Calculated properties

Te (P3₁21, #152) (pressure: 2 GPa) was studied in r2SCAN+D3(BJ) (remark: doubtful: the gap is so narrow that the bands may be crossed or inverted), where its computed energy band gap equals 0.10 eV. As measured, Te (P3121) at ambient pressure has a band gap of 0.33 eV.
Within DFT-HSE06, Mg2CuGaSe4 (I-42m) is found to have a computed energy band gap of 2.22 eV.
Within MACE-MPA-0 (machine-learned potential), Cu2CoI4 (I-42m) is found to have a Voigt–Reuss–Hill shear modulus of 9.13 GPa, a Young's modulus (Voigt–Reuss–Hill average) of 23.30 GPa, a polycrystalline Poisson's ratio ν (Hill average) of 0.275, a longitudinal sound velocity v_l (polycrystalline) of 2.385 km/s, a transverse elastic wave velocity in the polycrystal of 1.327 km/s and an elastic Debye temperature θ_D of 139.0 K.
CV₂ (P-3m1, #164) (uniaxial strain ∥ [11-20]: -2.4%) was studied in rVV10, where its average volume per atom equals 10.9 A^3/atom. In the lab, unstrained CV2 (Pbcn) shows a volume of 10.99 Å³/atom (diffraction).
Within DFT-HSE06, LuNi4Al (F-43m) is found to have a computed energy band gap of 0.00 eV.
HgMn₃S₂Te₂ (Cm, #8) was studied in DFT-r2SCAN, where its average volume per atom equals 26.8 A^3/atom.
LaScS3 (Cmcm) was studied in DFT-PBEsol, where its average volume per atom equals 21.4 A^3/atom.
Within DFT-r2SCAN, CoPdNi₄ (Cmmm, #65) (+0.75% (001) biaxial strain) (remark: without LO-TO splitting) is found to have a top zone-centre optical mode of 275 1/cm.
Within DFT-HSE06, NbRuCu2 (P4/mmm) is found to have a computed energy band gap of 0.00 eV.
Within EAM (force field), TiPt₃ (I4/mmm, #139) is found to have an average volume per atom of 15.5 A^3/atom. Experimentally, TiPt3 (P-3m1) has a volume of 14.61 Å³/atom (diffraction).
Sc₃Zr (P-6m2, #187) was studied in HISS+SOC, where its average volume per atom equals 25.2 A^3/atom.
Within SevenNet-l3i5 (machine-learned potential), HgCd3S3Te (R3m) is found to have an elastic stiffness coefficient c44 of 11.91 GPa, a polycrystalline Poisson's ratio ν (Hill average) of 0.369, a longitudinal sound velocity v_l (polycrystalline) of 3.401 km/s, a transverse elastic wave velocity in the polycrystal of 1.549 km/s and an elastic Debye temperature θ_D of 169.9 K.